{"compound": "fluorite-type Al2Cu", "method": "DFT (PBE)", "volume [Å³/atom]": 16.4, "observed": "Al2Cu (I4/mcm): volume 14.96 Å³/atom (diffraction)"}
{"compound": "cubic Ca2Ge", "method": "DFT (PBEsol)", "volume [Å³/atom]": 30.0, "observed": "Ca2Ge (P63mc): volume 31.39 Å³/atom (diffraction)"}